Calculated properties

Calculations on K₆MgBr₈ in Fm3̄m with DD-RSH-CAM with spin-orbit coupling yield a calculated band gap of 7.54 eV.
Calculations on GaAl3N4 in P3m1 with DFT-HSE06 yield a calculated band gap of 4.74 eV. Experimentally, Al0.75Ga0.25N (alloy, wurtzite, P63mc) has a band gap of 5.25 eV (film, 300 K, deep-UV photoluminescence).
With DFT-r2SCAN, we obtain for fergusonite LaNbO₄ a calculated band gap of 4.28 eV. Experiment gives it a band gap of 4.35 eV (monoclinic fergusonite, powder, UV-vis diffuse reflectance).
With r²SCAN+U, we obtain for MnFe₂TiO₆ in R3 a calculated band gap of 1.41 eV.
Calculations on ordered Sn₀.₅Ge₀.₅Te in R3m with DFT-HSE06 yield a calculated band gap of 0.58 eV.
With DFT-HSE06, we obtain for ScHO in Pnma a calculated band gap of 3.36 eV.
Calculations on TiP in P6₃/mmc with DFT-PBEsol yield a calculated band gap of 0.00 eV.
Calculations on wurtzite MgTe in P63mc (start: r²SCAN) with GW (G₀W₀@r²SCAN) yield a calculated band gap of 4.07 eV. In the lab, it shows a band gap of 3.49 eV (β, wurtzite, direct).
With DFT-r2SCAN, we obtain for Fe3Co2 in R-3m a calculated band gap of 0.00 eV.
Calculations on 2H-CuScO₂ in P6₃/mmc with DFT-HSE06 yield a calculated band gap of 3.66 eV. In the lab, CuScO2 (phase not stated) shows a band gap of 3.5 eV.
With DFT-HSE06, we obtain for Na4Sr(CN2)3 in Im-3m a calculated band gap of 4.31 eV.
Calculations on Cd2Au2O7 in Fd-3m with DFT-HSE06 yield a calculated band gap of 1.33 eV.
Calculations on CaNi₄O₈ in R3̄m with r²SCAN+U yield a calculated band gap of 0.63 eV.
With DFT-r2SCAN, we obtain for MgZr2H6 in P-3m1 a calculated band gap of 0.00 eV.
With DD-r²SCANH, we obtain for AlSiP in P3m1 a calculated band gap of 1.78 eV.
With DFT-r2SCAN, we obtain for inverse perovskite LiBaF₃ a calculated band gap of 7.40 eV. Experimentally, it has a band gap of 9.8 eV.